| Compound | Symmetry | experimental value | Functional | Mean atomic volume [A^3/atom] |
|---|---|---|---|---|
| Sm<sub>2</sub>Pr<sub>2</sub>O<sub>4</sub>Se<sub>3</sub> | Amm2, orthorhombic | - | DFT-HSE06 | 19.8 |
| α-AlAgO<sub>2</sub> | - | AlAgO2 (P63/mmc): volume 11.09 Å³/atom (diffraction) | r²SCAN+rVV10 | 10.9 |
| KSb4O6I | P6/mmm | - | r²SCAN+rVV10 | 22.2 |
| YH | P42/mmc | - | r²SCAN+rVV10 | 17.2 |
| Hf<sub>2</sub>InSbO<sub>8</sub> | C2/c, monoclinic | - | DFT-r2SCAN | 12.2 |
| CdCs<sub>2</sub>S<sub>2</sub> | Ibam, orthorhombic | - | r²SCAN+rVV10 | 34.3 |
| LiI·H<sub>2</sub>O | Imma, orthorhombic | - | DFT-r2SCAN | 15.6 |
| cubic Laves phase Pt<sub>2</sub>Na | - | volume 17.45 Å³/atom (diffraction) | DFT-PBE | 18.1 |
| AuCa<sub>3</sub>N | Pm-3m, cubic | volume 22.42 Å³/atom (diffraction) | DFT-PBE | 22.6 |
| SnHfS<sub>4</sub> | P-3m1, trigonal | - | r²SCAN+rVV10 | 22.7 |
| WIr2 | C2/m | - | DFT-r2SCAN | 14.6 |
| Na2ThTe3 | C2/m | - | r²SCAN+rVV10 | 32.9 |